First-principles data

Task: estimate the r2SCAN result for SrIr2Ga2 (space group I4/mmm).
Answer: formation enthalpy -0.6 eV per atom

Q: What does vdW-DF-cx give for ZrSi2S6 (space group C2/m)?
A: The mass density is 2.95 g cm⁻³ and the density of states at the Fermi level is 0.185 per eV per atom.

Q: What does r2SCAN give for MgGeTeO6 (space group P312)?
A: The cell volume per atom is 11 Å^3/atom.

Q: What does r2SCAN give for CaPt2ZnH (space group P4/mmm)?
A: The formation enthalpy is -0.7 eV per atom.

Task: estimate the r2SCAN+rVV10 result for TlAgZnTe2 (space group I-4m2).
Answer: net magnetization 0.0 μB/atom

Q: What does r2SCAN give for xenotime erbium phosphate?
A: The formation enthalpy is -3.3 eV per atom.
As measured, it has a formation enthalpy of -1985 kJ/mol (powder, 298 K, oxide-melt drop solution calorimetry).

Task: estimate the G0W0 from r2SCAN result for BaLa2ZnO5 (space group I4/mcm).
Answer: lowest direct Eg^QP (G0W0 from r2SCAN) 5.62 eV and offset of the smallest direct gap above the band gap in G0W0 starting from r2SCAN 0.25 eV

Q: What does r2SCAN give for IrSiS (space group P21/c)?
A: The mass density is 8.76 g cm⁻³, the energy relative to competing phases is -24 meV per atom and the cohesive energy per atom is 5.64 eV per atom.

Q: What does HSE06 give for Mg4ScPS4 (space group Cmmm)?
A: The calculated minimum direct band gap is 0.98 eV, the mass density is 2.79 g cm⁻³ and the energy relative to competing phases is 34 meV per atom.

Task: estimate the r2SCAN result for Cs9Mo6Re5O40 (space group P1) (remark: without LO-TO splitting).
Answer: maximum zone-center phonon frequency (no LO-TO splitting) 1004 1/cm

Q: What does r2SCAN give for Rh2AlSi2 (space group P-3m1)?
A: The mass density is 6.68 g cm⁻³, the energy relative to competing phases is 84 meV per atom, the cohesive energy per atom is 5.49 eV per atom and the density of states at the Fermi level is 0.25 per eV per atom.

Task: estimate the r2SCAN+rVV10 result for In3ICl2 (space group C2/m).
Answer: DOS effective mass of electrons mde 0.33 mₑ, smallest principal value of the conduction-band effective mass tensor 0.23 mₑ, electron effective mass in the heaviest direction 0.47 mₑ, energy separation to the next conduction band at the CBM 0.39 eV, hole DOS mass 0.84 mₑ and hole effective mass in the lightest direction 0.21 mₑ

Task: estimate the r2SCAN result for sulvanite Cu3VS4 (space group P-43m).
Answer: mass density 3.95 g cm⁻³, energy relative to competing phases -122 meV per atom and cohesive energy per atom 4.24 eV per atom
As measured, it has a density of 4 g/cm³ (sulvanite).

Q: What does HSE06 give for Cd3Ti4S8Cl6 (space group C2/m)?
A: The calculated energy band gap is 1.4 eV.

Task: estimate the optB86b-vdW result for cubic barium fluoride.
Answer: formation enthalpy -4.0 eV per atom
As measured, it has a formation enthalpy of -1207.1 kJ/mol (298 K).

Q: What does r2SCAN give for MoNiP (space group P-62m)?
A: The net magnetization is 0.0 μB/atom.